{"formula": "NbCoTe2", "case": "2D sheet, isotropic in-plane strain of +1%", "xc": "MACE-MPA-0 (machine-learned potential)", "remark": "without LO-TO splitting", "highest-frequency Γ mode without LO–TO splitting [cm-1]": 247}
{"formula": "KF", "sg": "Fm-3m", "measured": "highest zone-centre phonon 185.8 cm⁻¹", "xc": "PBE", "remark": "without LO-TO splitting", "highest-frequency Γ mode without LO–TO splitting [cm-1]": 167}
{"formula": "Ga5P4As", "sg": "Imm2", "xc": "SevenNet-l3i5 (machine-learned potential)", "remark": "without LO-TO splitting", "highest-frequency Γ mode without LO–TO splitting [cm-1]": 328}
{"formula": "Sn5Ge3O8", "sg": "P4mm", "case": "P4mm ordering, 50% unlike pairs", "xc": "rVV10", "remark": "without LO-TO splitting", "highest-frequency Γ mode without LO–TO splitting [cm-1]": 505}
{"formula": "GeSb2Se2Te2", "case": "2D sheet, +1.5% uniaxial strain along the shortest lattice vector", "xc": "rVV10", "remark": "without LO-TO splitting", "highest-frequency Γ mode without LO–TO splitting [cm-1]": 181}
{"formula": "TlScTe2", "sg": "P4/mmm", "xc": "PBEsol", "remark": "without LO-TO splitting", "highest-frequency Γ mode without LO–TO splitting [cm-1]": 105}
{"formula": "wurtzite InSb", "case": "uniaxial strain ε = -1.5% along [1-100]", "measured": "unstrained InSb (F-43m): highest zone-centre phonon 179.5 cm⁻¹ (300 K, THz-TDS and far-FTIR reflectivity)", "xc": "PET-OMAD-S (machine-learned potential)", "remark": "without LO-TO splitting", "highest-frequency Γ mode without LO–TO splitting [cm-1]": 175}
{"formula": "NbMnC", "sg": "Pnc2", "xc": "SevenNet-0 (machine-learned potential)", "remark": "without LO-TO splitting", "highest-frequency Γ mode without LO–TO splitting [cm-1]": 693}
{"formula": "MnZnC2O6", "sg": "R-3", "xc": "PBEsol", "remark": "without LO-TO splitting", "highest-frequency Γ mode without LO–TO splitting [cm-1]": 1401}
{"formula": "Ge2SnN4", "sg": "P21/m", "xc": "PET-MAD-S 1.6 (machine-learned potential)", "remark": "without LO-TO splitting", "highest-frequency Γ mode without LO–TO splitting [cm-1]": 893}
{"formula": "Bi2O2Se", "sg": "I4/mmm", "case": "-2.4% uniaxial strain along [001], other dimensions held", "xc": "PBEsol+D3(BJ)", "remark": "without LO-TO splitting", "highest-frequency Γ mode without LO–TO splitting [cm-1]": 471}
{"formula": "NiSi2", "sg": "Fm-3m", "case": "external pressure of 16 GPa", "xc": "PBE", "remark": "without LO-TO splitting", "highest-frequency Γ mode without LO–TO splitting [cm-1]": 371}
{"formula": "Ga2TeSe", "case": "2D sheet", "xc": "LDA", "remark": "without LO-TO splitting", "highest-frequency Γ mode without LO–TO splitting [cm-1]": 304}
{"formula": "MgZnO2", "sg": "P4/mmm", "case": "ε_biax = +3% in the (001) plane, all other strains zero", "xc": "rigid-ion Morse (force field)", "remark": "without LO-TO splitting", "highest-frequency Γ mode without LO–TO splitting [cm-1]": 628}
{"formula": "alpha-Sn", "sg": "Fd-3m", "measured": "Sn (diamond cubic (alpha-Sn), Fd-3m): highest zone-centre phonon 198 cm⁻¹ (film, 300 K, Raman spectroscopy)", "xc": "MACE-MPA-0 (machine-learned potential)", "remark": "without LO-TO splitting", "highest-frequency Γ mode without LO–TO splitting [cm-1]": 158}
{"formula": "GeSi7C8", "sg": "P3m1", "xc": "GFN1-xTB (tight binding)", "remark": "without LO-TO splitting", "highest-frequency Γ mode without LO–TO splitting [cm-1]": 782}